Calculated properties

1. Pd (Fm-3m): WC calculated E_gap 0.00 eV; vs measured: band gap = 0 eV (a metal, no gap)
2. monoclinic AlGaO3: GGA-PBEsol calculated E_gap 3.31 eV; vs measured: AlGaO3 (alloy, R-3c): band gap = 6.45 eV (film, XPS energy-loss onset)
3. antimony sulfide (R-3m): r2SCAN+D3(BJ) calculated E_gap 0.34 eV; vs measured: Sb2S3 (antimonite, Pnma): band gap = 1.7 eV
4. potassium chloride, (110)-oriented slab, approximately 11 Å thick, with Ag on the outermost K sites: PBE0@PBE calculated E_gap 4.46 eV
5. silicon dioxide(110) surface (C222_1), 13.0 Å thin film: r²SCAN calculated E_gap 2.42 eV; vs measured: bulk SiO2 (quartz, P3121): band gap = 9.0 eV (approximate)
6. platinum, (001)-oriented slab, around 10 Å in thickness: r²SCAN calculated E_gap 0.00 eV
7. Mg2CdZnO4 (Amm2): r²SCAN calculated E_gap 2.01 eV
8. ZrTiSe4 (P2/m): revPBE calculated E_gap 0.00 eV
9. lead monoxide, two-dimensional crystal: HSE06@PBE calculated E_gap 3.53 eV
10. SnPtS4 (P2/m), two-dimensional crystal, 2-layer: HSE06@PBE calculated E_gap 2.04 eV
11. zincblende zinc telluride(110) surface, 10.9 Å thin film: HSE06@PBE calculated E_gap 2.40 eV; vs measured: bulk ZnTe (sphalerite, F-43m): band gap = 2.2 eV
12. B1 yttrium mononitride(001) surface, 7.4 Å thin film: HSE06@PBE calculated E_gap 1.49 eV; vs measured: bulk YN (Fm-3m): band gap = 1.5 eV